First-principles data

compound	symmetry	system	theory	remark	ionization energy [eV]	expt.
GeSiO$_{4}$ (110) surface	I4$_{1}$md, no. 109	slab thickness = 8.6 Å	PBEsol	-	8.48	-
InBNP (11$\bar{2}$0) surface	R3m, no. 160	slab thickness = 10.2 Å	HSE06	-	5.13	-
2H-WTe$_{2}$	-	two-dimensional structure, number of layers: 2	HSE06@PBE	-	4.70	-
3R-MoSe$_{2}$	-	two-dimensional structure, number of layers: 2	HSE06@PBE	doubtful	5.23	-
In$_{5}$PAs$_{2}$Sb$_{2}$ (11$\bar{2}$0) surface	R3m, no. 160	slab thickness = 8.9 Å	LDA	-	4.96	-
MgS	P63mc	(10-10) surface, 3.4 Å film	HSE06@PBE	-	6.90	-
K$_{2}$PdCl$_{6}$ (111) surface	Fm$\bar{3}$m, no. 225	slab thickness = 11.5 Å	PBE	-	6.86	-
SnGe3	P3m1	(11-20) surface, 4.2 Å film, hydrogen-capped	PBE	-	5.33	-
w-BN	P63mc	(10-10) surface, 4.4 Å film	r2SCAN	-	5.93	-
Bi$_{3}$SbS$_{2}$Te$_{4}$ (010) surface	Cm, no. 8	slab thickness = 6.3 Å	PBE+D4	-	4.85	-
SrCa$_{3}$O$_{4}$ (11$\bar{2}$0) surface	R$\bar{3}$m, no. 166	slab thickness = 5.2 Å	PBEsol	-	3.20	-
AlN	-	(001)-oriented film, around 10 angstroms thick, outermost aluminum swapped out for indium	r2SCAN+rVV10	-	1.99	-
BiSbSTe$_{2}$	R3m, no. 160	two-dimensional structure, number of layers: 2	revPBE+D3	doubtful	6.13	-
Mo$_{2}$S$_{3}$Se	Cm, no. 8	two-dimensional structure, number of layers: 2	r2SCAN+D3(BJ)	doubtful	5.13	-
Cd$_{5}$S$_{4}$Se (11$\bar{2}$0) surface	R3m, no. 160	slab thickness = 4.2 Å	PW91	-	5.83	-
Cd$_{2}$PCl (11$\bar{2}$0) surface	R3m, no. 160	slab thickness = 4.3 Å	r2SCAN	-	5.85	-
Sr2SeS	P4/mmm	(110) surface, 12.4 Å film	HSE06@PBE	-	5.22	-
Sb$_{2}$Te$_{3}$	R$\bar{3}$m, no. 166	two-dimensional structure, layer number N = 1	PBEsol+D3(BJ)	-	4.80	-
Sc$_{3}$AlN$_{4}$ (010) surface	P2$_{1}$/m, no. 11	slab thickness = 6.2 Å	PBEsol	-	3.68	-
In$_{2}$CS (11$\bar{2}$0) surface	P3m1, no. 156	slab thickness = 3.8 Å	HSE03	-	5.41	-
CdO	-	(001)-oriented film, around 12 angstroms thick, outermost cadmium swapped out for strontium	HSE06	-	3.78	-
Ta$_{2}$O$_{5}$ (010) surface	Cmmm, no. 65	slab thickness = 6.6 Å	HSE06@PBE	-	6.85	-
ZnTe	F-43m	(110) surface, 8.5 Å film	HSE06	-	5.62	ionisation energy = 5.76 eV ((110) face)
beta-Si$_{3}$N$_{4}$ (0001) surface	P6$_{3}$/m, no. 176	slab thickness = 7.3 Å	PBE	-	5.88	-